Compound & Symmetry & Case & Theory & Result & observed \\
\hline
CSe2 & P4_2/mnm & 3 GPa & HSE06+D3 & calculated Eg^dir 2.413 eV & - \\
ordered Si0.5Ge0.5S2 & P-3m1 & - & DD-r²SCANH & calculated Eg^dir 2.039 eV & - \\
Be3CdS3Se & Pmm2 & - & B3PW91 & calculated Eg^dir 4.031 eV & - \\
ZrSrSe3 & Pnma & - & HSE03 & calculated Eg^dir 0.697 eV & - \\
InAgCdMgS4 & Cm & - & HSEsol & calculated Eg^dir 1.430 eV; optical transition energy (median) 6.861 eV & - \\
Ta2O5 & I4/mmm & - & r²SCAN+rVV10 & calculated Eg^dir 2.197 eV & Ta2O5 (Amm2): band gap 4.0 eV (powder, diffuse reflectance) \\
C2I4O2Pt2 & C2/c & biaxial ε∥ = +0.8%, (010) plane & rev-vdW-DF2 & calculated Eg^dir 1.557 eV & - \\
CO2 & Pbcn & - & DD-r²SCANH & calculated Eg^dir 11.94 eV & - \\
MgSrF4 & Cmcm & - & HSE06 & calculated Eg^dir 8.623 eV & - \\
C10H10Cl2ZnN6O2 & P-1 & at the lattice parameters of C10H10Cl2HgN6O2 & HSE06+D3 & calculated Eg^dir 3.883 eV & - \\
AlScHgSe2Te2 & C2 & at the lattice parameters of HgAlGaSe2Te2 & HSE06 & calculated Eg^dir 1.936 eV & - \\
Li3SeH & Pm-3m & biaxial ε∥ = -0.5%, (111) plane & SG4 & calculated Eg^dir 4.001 eV & - \\
K2AuCuSe2 & C2/m & -1.5% biaxial strain in the (010) plane & HSE06 & calculated Eg^dir 2.384 eV; strain energy 2.835 meV/atom; average of the two in-plane principal stresses (tension taken as positive) -0.858 GPa & - \\
MgAg2GeSe3Te & Cm & - & HSEsol & calculated Eg^dir 0.842 eV & - \\
N & P6_3/mmc & - & LDA & calculated Eg^dir 6.416 eV & N2 (Pa-3): optical gap 8.5 eV (film, 6 K, VUV absorption) \\
ordered Mg0.5Zn0.5O & R3m & - & DD-RSH-CAM & calculated Eg^dir 5.215 eV & Mg0.5Zn0.5O (alloy, P63mc): band gap 4.5 eV (film) \\
Al4CO4 & Cmc2_1 & - & TASK & calculated Eg^dir 6.046 eV & - \\
ordered Mg0.5Zn0.375Cd0.125S & C2 & - & r2SCAN & calculated Eg^dir 3.171 eV & - \\
HfBr2I2 & Cmmm & at the lattice parameters of PtBr2I2 & vdW-DF-cx & calculated Eg^dir 0.749 eV & - \\
Cu6SnMoS8 & F-43m & at 4 GPa & HSE06 & calculated Eg^dir 1.946 eV; direction-averaged hole mass mh (harmonic mean) 0.559 m_0 & - \\
GaSeCl & Pmmn & - & r²SCAN50 & calculated Eg^dir 4.028 eV; optical transition energy (median) 9.085 eV & - \\
WO2 & R3m & - & HSE06+D3(BJ) & calculated Eg^dir 2.311 eV & - \\
TaZrScO6 & P4_2nm & 10 GPa & DD-RSH-CAM & calculated Eg^dir 6.113 eV & - \\
Cs2CuRhF6 & Fm-3m & - & DD-r²SCANH & calculated Eg^dir 3.119 eV; optical transition energy (median) 3.882 eV & - \\
SrLi2Se2 & I41/amd & - & HSE06 & calculated Eg^dir 3.339 eV & - \\
In5AlAs4Sb2 & Pmm2 & on the lattice of In5AlP4Sb2 & r2SCAN & calculated Eg^dir 0.454 eV & - \\
CaCdPH & P63mc & +1% biaxial strain in the (0001) plane & HSE06 & calculated Eg^dir 2.143 eV; direction-averaged hole mass mh (harmonic mean) 0.761 m_0; strain energy 1.252 meV/atom; average of the two in-plane principal stresses (tension taken as positive) 1.149 GPa & - \\
In2YRbBr6 & R3 & biaxial ε∥ = -0.8%, (10-10) plane & revPBE0 & calculated Eg^dir 4.997 eV & - \\
KB2AsO6 & R-3 & - & PBEsol & calculated Eg^dir 3.895 eV & - \\
C6Al2Cl10N2S4 & P-1 & at 4.5 GPa & rVV10 & calculated Eg^dir 0.870 eV & - \\
C4Si & R3m & uniaxially strained by -2.4% along [0001] & mTASK & calculated Eg^dir 4.111 eV & - \\
GaAlCdS2Te2 & C2 & - & HSE06@PBE & calculated Eg^dir 1.971 eV & - \\